DFT results

| Compound | Symmetry | System | experiment | Theory | Remark | Result |
|---|---|---|---|---|---|---|
| Pb1 Se3 Zr1 | P4mm, no. 99 | with the lattice vectors of PbZrS₃ | - | PBE | - | mean distance to the nearest neighbour 2.609 Å; mean distance from the Se site to its first shell of neighbours 2.569 Å |
| 1T-HfSe2 | P-3m1 | +2% biaxial strain in the (0001) plane | - | PBE+D3(BJ) | - | energy relative to the unstrained cell 7.322 meV/atom; mean in-plane stress, positive in tension 2.616 GPa |
| Rb4P3Br3 | Cm | - | - | PBE | doubtful | hole mass (harmonic mean over directions) 3.040 m_e |
| Cd1 Cu1 | Pm-3m, no. 221 | - | - | PET-OMat-S (machine-learned potential) | - | volume 16.3 Å³ per atom |
| Ba2 Nb1 O6 Ti1 | P4/mmm, no. 123 | - | - | PBE | - | volume 13.5 Å³ per atom |
| La1 N1 O2 Zr1 | I2₁2₁2₁, no. 24 | with the lattice vectors of LaTiNO₂ | unstrained La1 N1 O2 Zr1 (Pnma): band gap 2.8 eV | PBEsol | - | computed band gap 2.28 eV |
| ordered Mg₀.₆Cd₀.₄O | I4/mmm, no. 139 | +2.4% biaxial (100) strain at constant perpendicular cell length | - | vdW-DF-cx | - | energy relative to the unstrained cell 13.27 meV/atom; mean in-plane stress, positive in tension 7.322 GPa |
| Hf1 Mo1 Se3 Te1 | P3m1, no. 156 | - | - | optB88-vdW | - | density of states within about 0.2 eV of the Fermi level 0.330 states/eV per atom |
| Al2 Ga2 In1 Sb5 | Imm2, no. 44 | at a pressure of 2 GPa | - | PBEsol | - | computed band gap 0.45 eV |
| Al1 Ga2 In1 P4 | Cm, no. 8 | - | - | PW91 | - | computed smallest direct gap 1.016 eV |
| C2 Nb1 Ti1 | R-3m, no. 166 | - | - | PBE | - | density of states within about 0.2 eV of the Fermi level 0.320 states/eV per atom; mean Fermi velocity 6.074 10⁵ m/s; Drude plasma energy (mean over directions) 5.692 eV; Drude plasma energy (in the basal plane) 5.644 eV; Drude plasma energy (along c) 5.788 eV; resistivity times mean free path, ρλ (mean over directions) 10.02 10⁻¹⁶ Ω m² |
| SnGeO4 | Cmmm | at 2.5 GPa | - | PBE | - | lowest optical phonon at the zone centre (negative if imaginary) 110.7 cm⁻¹ |